DFT results

Rh2CoPb (I4/mmm); DFT (LDA) (remark: without LO-TO splitting); top optical phonon: 216 cm⁻¹
MgIrSn2 (Cmcm); DFT-PBEsol; density of states within about 0.2 eV of the Fermi level: 0.282 states/eV per atom
NbSnPtTe6 (R3), +2% (0001) biaxial strain; r2SCAN+rVV10; volume: 29.7 Å³ per atom
Sn3HfSSe7 (Cm); r2SCAN+SOC (remark: doubtful: it includes the strain energy of another functional's geometry); energy of formation: -0.70 eV per atom
Hg7Cu (I4/mmm); rev-vdW-DF2; density of states within about 0.2 eV of the Fermi level: 0.332 states/eV per atom
Ru4RhNi (P3m1), at 7.5 gigapascals; DFT-r2SCAN; volume: 12.8 Å³ per atom
Ta2MoO8 (Cmm2); PBEsol0; onset of strong absorption (10 per μm): 4.388 eV; reflectance at 589 nm: 14.90 %; refractive index at 589 nm: 2.257; extinction coefficient at 589 nm: 0.000; refractive index at 193 nm: 2.042; extinction coefficient at 193 nm: 1.210
CdZnO2 (I41/amd); DFT-r2SCAN; energy of formation: -1.36 eV per atom
NbAg2 (P6/mmm); PET-MAD-S 1.6 (machine-learned potential); volume: 17.4 Å³ per atom
BaCa2GaO4F (I4/mcm), -1% (001) biaxial strain; DFT-PBEsol; volume: 13.2 Å³ per atom
CoAl (R-3m); DFT (LDA); net moment: 0.31 μB per atom
α-CF4 (C2/c); HSE06+D3 (remark: doubtful: the pseudopotential, basis or grid may have caused an error); volume: 13.2 Å³ per atom [experimental value: volume = 13.32 Å³/atom (diffraction)]
InVO4 (Cmcm); BLYP; volume: 14.8 Å³ per atom [experimental value: volume = 13.53 Å³/atom (diffraction)]
CuGaTeS (Cc), +2% (001) biaxial strain; DFT-HSE06; calculated band gap: 1.62 eV
MoMnFeAl (F-43m); vdW-DF-C09; energy of formation: -0.22 eV per atom
Na2Ga2GeSn (P-6m2); PBEsol+SOC; energy of formation: -0.08 eV per atom